Sr2Zn3Ga4Pb (P-4m2) was studied in r2SCAN, where its volume equals 21.9 Å³ per atom.
Within Stillinger-Weber (force field), Zn5SeTe4 (I-4) is found to have a bulk modulus of 62 GPa.
NiAu2AgIn2 (R3m) was studied in HSE06 (remark: doubtful: it includes the strain energy of another functional's geometry), where its formation energy equals 0.04 eV per atom.
MgMnCu2N (P4/mmm) was studied in r2SCAN, where its reflectance at 589 nm equals 45.30 %, its refractive index at 589 nm equals 2.168, its extinction coefficient at 589 nm equals 2.412, its refractive index at 193 nm equals 1.369 and its extinction coefficient at 193 nm equals 1.714.
Within HSE12s, TlGeSbBr6 (P312) is found to have a calculated band gap of 2.73 eV.
NaGaGeSe4 (I-4) (constrained to the AgGaGeSe4 lattice) was studied in r2SCANh, where its calculated band gap equals 2.91 eV.
MnIr2Ga4 (R-3m) was studied in HSE12s, where its net magnetic moment equals 0.53 μB per atom.
Co2NiCu (P2_1/m) was studied in HSE06 (remark: doubtful), where its formation energy equals -0.04 eV per atom.
Within PET-MAD-S 1.6+D3(BJ) (machine-learned potential), C20H18 (C2) is found to have a volume of 8.8 Å³ per atom. Experimentally, it has a volume of 9.16 Å³/atom (130 K, diffraction).
Within HSEsol, Ag2FeSnS4 (Fmm2) (+2% (001) biaxial strain) is found to have a net magnetic moment of 0.00 μB per atom.
Within r2SCAN, Zn7Se6Te (R3m) is found to have a calculated smallest direct gap of 0.941 eV.
Within B1WC, zinc-blende HgTe (-2% (110) biaxial strain) is found to have a volume of 33.4 Å³ per atom. Experimentally, unstrained HgTe (F-43m) has a volume of 34.01 Å³/atom (diffraction).